With DFT (PBEsol), we obtain for Zn₄SnSiO₈ (I-4, No. 82) a volume per atom of 12.4 A^3/atom. With PET-MAD-S 1.6 (machine-learned potential), we obtain for W₇Mo (Pm-3, No. 200) a volume per atom of 16.1 A^3/atom. Calculations on GaAlO3 (R3c) (-3% biaxial strain in the (0001) plane) with PBE+D3(BJ) yield a volume per atom of 8.8 A^3/atom. With MACE-MPA-0 (machine-learned potential), we obtain for Fe₃Co₂Ni₇ (P-4m2, No. 115) a volume per atom of 11.2 A^3/atom. Calculations on HfZrO₄ (HZO) (Cm, No. 8) with PET-OMat-S (machine-learned potential) yield a volume per atom of 14.9 A^3/atom. Calculations on Ca₃PH₃ (Pm-3m, No. 221) with DFT (PBEsol) yield a volume per atom of 22.0 A^3/atom. With DFT (r2SCAN), we obtain for Ti₂TaVSi₈ (C222, No. 21) a volume per atom of 13.7 A^3/atom. Calculations on PtFe (P-6m2, No. 187) with EAM (force field) yield a volume per atom of 12.4 A^3/atom. When PtFe (P4/mmm) is measured, the volume is 13.80 Å³/atom (diffraction).